Simulation summary

crystal; symmetry; case; measured; method; remark; result
ordered Cd0.25Zn0.75S0.75Te0.25; P3m1; uniaxially strained by +1.5% along [1-100], zero transverse strain; -; Stillinger-Weber (force field); -; lowest optical phonon at the zone centre (negative if imaginary) 55.52 cm⁻¹
Al3Cu2NiTiY2; Amm2; -; -; SevenNet-l3i5 (machine-learned potential); -; bulk modulus 92 GPa
Au2MoTa; Cmmm; in the unit cell of TaMoIr2; -; DFT-HSE06; -; "density of states within about 0.2 eV of the Fermi level 0.670 states/eV per atom; mean Fermi velocity 4.487 10⁵ m/s"
Ga4IrPdLa2; Amm2; -; -; PET-OMAD-S (machine-learned potential); doubtful: it relaxed to a cell whose proportions differ from the given one's by over 8%; volume 19.5 Å³/atom
Al2In4PN5; P3m1; -; -; DFT-r2SCAN; -; lowest optical phonon at the zone centre (negative if imaginary) 42.66 cm⁻¹
D022 niobium trialuminide; I4/mmm; -; -; optB88-vdW; -; "density of states within about 0.2 eV of the Fermi level 0.163 states/eV per atom; mean Fermi velocity 2.835 10⁵ m/s"
ordered KTe0.5Se1.5; Cc; -; -; DFT (LDA); doubtful: it includes the strain energy of another functional's geometry; formation energy -0.67 eV/atom
Nb2Ge; P-62m; -; -; r²SCAN-L; -; formation energy -0.34 eV/atom
strontium carbonate; Imm2; -; SrCO3 (Pnma): highest zone-centre phonon 1546 cm⁻¹ (298 K, Raman spectroscopy); BEEF-vdW; without LO-TO splitting; highest zone-center phonon frequency 1404 cm-1
SnAuSr; P63/mmc; -; SnAuSr (Pnma): volume 25.91 Å³/atom (diffraction); DFT-r2SCAN; -; volume 28.2 Å³/atom
Li2SrSiO4; I-42m; -; -; DFT-HSE06; -; formation energy -2.79 eV/atom
C-type lutetium pyrosilicate; -; -; optical gap 7.15 eV (10 K, exciton peak in synchrotron VUV luminescence excitation); DFT-HSE06; -; computed band gap 6.51 eV
In2MgPd3; P-3m1; -; -; PET-OMAD-S (machine-learned potential); -; volume 16.6 Å³/atom
SnZr3; Pm-3m; -; SnZr3 (A15, Pm-3n): band gap 0 eV (a metal, no gap); r²SCAN-L; -; computed band gap 0.00 eV
double perovskite TaLa2NaO6; -; under biaxial strain of -2.4% in the (010) plane, other dimensions fixed; -; SG4; -; "energy relative to the unstrained cell 13.26 meV/atom; mean in-plane stress, positive in tension -6.510 GPa"
niobium indium carbide; R3m; -; -; DFT-PBEsol; -; "resistivity from phonons at 300 K (in the basal plane) 13.62 μΩ cm; resistivity from phonons at 300 K (along c) 53.62 μΩ cm; electron-phonon coupling constant λ 0.287; electrons' mean free path at 300 K 8.973 nm"
GaRh2Mn; Fm-3m; under uniaxial strain of +0.75% in the [001] direction; -; MACE-MPA-0 (machine-learned potential); -; volume 14.0 Å³/atom
GaAlIn4P4Sb2; P1; -; -; DFT-PBEsol; without LO-TO splitting; highest zone-center phonon frequency 408 cm-1
Hf2SnSTe5; Cm; -; -; rev-vdW-DF2; -; density of states within about 0.4 eV of the Fermi level 0.533 states/eV per atom
InCrBi2O6; R3; -; -; DFT-r2SCAN; -; formation energy -1.67 eV/atom
AlZr4B7; P-6m2; -; -; r²SCAN+D3(BJ)-ATM; -; computed band gap 0.00 eV
Zn3Be2Se4Te; R3m; -2% isotropic strain within the (11-20) plane; -; SevenNet-0+D3(BJ) (machine-learned potential); -; volume 20.9 Å³/atom
PtMo3Nb2Ta2; Pmmm; -; -; HSEsol; -; volume 16.2 Å³/atom
TaCo2Al; Fm-3m; -; saturation moment per atom 0.375 μB; DFT-PBEsol; -; net magnetic moment 0.49 μB/atom